Benchmark for HfPtSi (Pnma)

Volume: calculated: vdW-DF3-opt1 15.9 Å³/atom; PET-MAD-S 1.6 (machine-learned potential) 16 Å³/atom; PET-OMat-S+D3(BJ) (machine-learned potential) 15.71 Å³/atom; PET-OMat-S (machine-learned potential) 16.2 Å³/atom; AM05 15.76 Å³/atom; DFT (PBE) 16.28 Å³/atom; DFT (PBEsol) 15.75 Å³/atom; DFT (LDA) 15.48 Å³/atom; vdW-DF-cx 16.02 Å³/atom; BEEF-vdW 16.29 Å³/atom; hybrid DFT (HSE06) 15.99 Å³/atom; DFT (r2SCAN) 16 Å³/atom; SevenNet-l3i5 (machine-learned potential) 16.29 Å³/atom; r²SCAN+SOC 15.95 Å³/atom | lab: 15.91 Å³/atom (diffraction)